Computed values

At the PBE level, HgZn4S5 (I-4m2) shows an effective mass of electrons of 0.14 m_0.
At the r2SCAN+D3(BJ)-ATM level, K₃TaO₈ (I4̄2m, no. 121) (+0.75% (001) biaxial strain) shows a calculated direct gap Eg,dir of 4.149 eV.
According to PBEsol, ordered KCl₀.₇₅Br₀.₂₅ (R3̄m, no. 166) (+1% (0001) biaxial strain) has a mh* (harmonic average over directions) of 2.192 m_0, an E_strained − E_unstrained of 0.483 meV per atom and a half-trace of the in-plane stress tensor (compression negative) of 0.243 GPa.
According to rSCAN, GaAs (remark: without LO-TO splitting) has a top zone-centre optical mode of 272 cm⁻¹. Experimentally, it has a highest zone-centre phonon of 267.5 cm⁻¹ (zone-centre TO phonon).
At the PBEsol level, VTa2NbS8 (Pmmm) (-1% biaxial strain in the (001) plane) shows an average volume per atom of 18.8 Å3/atom.
At the vdW-DF2 level, La₂Ta₂O₉ (C2/m, no. 12) (remark: doubtful) shows an electronic density of states near the Fermi level (within about 0.4 eV) of 0.095 states/eV per atom.
At the CHGNet 0.3.0 (machine-learned potential) level, ZrWO₅ (I4mm, no. 107) (remark: without LO-TO splitting) shows a top zone-centre optical mode of 967 cm⁻¹.
According to LDA, Ni9Al2Ge (P4/mmm) (remark: doubtful) has an electronic density of states near the Fermi level (within about 0.4 eV) of 0.796 states/eV per atom and a spin polarisation of the electronic states near the Fermi level of -19.49 %.
At the LDA level, AsTaF8 (Cmmm) (at 1.5 GPa) (remark: doubtful) shows a mh* (harmonic average over directions) of 2.064 m_0.
According to LAK, W2CoAl5 (P4/mmm) (+1.5% uniaxial strain along [100], other dimensions held) has a magnetization M of 0.25 μB/atom.
According to revPBE, AgCu₂Ni (F4̄3m, no. 216) has a calculated band-gap energy of 0.00 eV.
At the LDA level, HfZr2GeO8 (Amm2) (remark: doubtful: it includes the strain energy of another functional's geometry) shows a formation energy from the elements of -3.33 eV per atom.